CoNbTe2 [Pmna] by DFT-r2SCAN → magnetic moment per atom 0.00 μ_B/atom
KAgO [Cmc21] by DFT-PBEsol → magnetic moment per atom 0.00 μ_B/atom
Ba2SrMoO6 (barium strontium molybdenum oxide) [P2_1/c, no. 14] by DFT-r2SCAN → magnetic moment per atom 0.00 μ_B/atom
LuCoBeSi [Cmc21] by DFT-r2SCAN → magnetic moment per atom 0.00 μ_B/atom
PdTiF8 (palladium titanium fluoride) [Imm2, no. 44] by DFT-r2SCAN → magnetic moment per atom 0.00 μ_B/atom
Hf4SiAsTe3 [R3m, no. 160] by r²SCAN+rVV10 → magnetic moment per atom 0.00 μ_B/atom
Fe2PdCl8 [C2/m] by r²SCAN+U+rVV10 → magnetic moment per atom 0.00 μ_B/atom
Sr3Mn2As3H [P-62m, no. 189] by DFT-r2SCAN → magnetic moment per atom 0.00 μ_B/atom
CsTi2Te3 [Cmcm] by DFT-r2SCAN → magnetic moment per atom 0.17 μ_B/atom
YPtIn [Pnma] by DFT-r2SCAN → magnetic moment per atom 0.00 μ_B/atom
La4Y7Mg7Cu2 [P4mm] by DFT-r2SCAN → magnetic moment per atom 0.04 μ_B/atom
BaLu2O4 [Pnma] by DFT-r2SCAN → magnetic moment per atom 0.00 μ_B/atom
LiBePO4 [I212121] by DFT-r2SCAN → magnetic moment per atom 0.00 μ_B/atom
Ti2MoAl intermetallic [I4/mmm, no. 139] by DFT-r2SCAN → magnetic moment per atom 0.00 μ_B/atom
Mg(OH)2·2H2O [I-4m2, no. 119] by r²SCAN+D3 → magnetic moment per atom 0.00 μ_B/atom
V3NiN (vanadium nickel nitride) [Cmcm, no. 63] by DFT-PBE → magnetic moment per atom 0.00 μ_B/atom
VTe2 [C2/m] by DFT-r2SCAN (remark: the magnetic order is undecided) → magnetic moment per atom 0.44 μ_B/atom
Y2B3C5 [Amm2, no. 38] by DFT-PBE → magnetic moment per atom 0.00 μ_B/atom
LaBiO3 (lanthanum bismuth oxide) [Pnma, no. 62] by DFT-r2SCAN → magnetic moment per atom 0.00 μ_B/atom
Lu3Ir7B2 (lutetium iridium boride) [R-3m, no. 166] by DFT-PBE → magnetic moment per atom 0.00 μ_B/atom
Ba3InO4F [P-43m] by DFT-r2SCAN → magnetic moment per atom 0.00 μ_B/atom
Ba2HfP2S [P-3m1, no. 164] by r²SCAN+rVV10 → magnetic moment per atom 0.00 μ_B/atom
triiron phosphide [Fm-3m, no. 225] by DFT-r2SCAN → magnetic moment per atom 1.56 μ_B/atom [expt.: Fe3P (I-4): saturation moment per atom = 1.381 μB (magnetization extrapolated to infinite field and 0 K)]
Na3OsO4(OH)2 [P2_1/m, no. 11] by DFT-r2SCAN → magnetic moment per atom 0.00 μ_B/atom
K4MgTe3O12 [P1, no. 1] by DFT-r2SCAN → magnetic moment per atom 0.00 μ_B/atom
Cs2NiTe2 (cesium nickel telluride) [Immm, no. 71] by r²SCAN+rVV10 → magnetic moment per atom 0.00 μ_B/atom
BiSnS2 (bismuth tin sulfide) [R-3m, no. 166] by DFT-r2SCAN → magnetic moment per atom 0.00 μ_B/atom
Cs2Mn4SnSb2 (cesium manganese tin antimonide) [I4/mmm, no. 139] by r²SCAN+rVV10 → magnetic moment per atom 0.00 μ_B/atom
Tl2Hg3Se3S [P-1] by r²SCAN+rVV10 → magnetic moment per atom 0.00 μ_B/atom
KCuPtCl6 (potassium copper platinum chloride) [R3, no. 146] by r²SCAN+rVV10 → magnetic moment per atom 0.00 μ_B/atom
SnClF3 [P4/nmm, no. 129] by r²SCAN+rVV10 → magnetic moment per atom 0.00 μ_B/atom
Ta4B2O13 [C2, no. 5] by DFT-PBE → magnetic moment per atom 0.00 μ_B/atom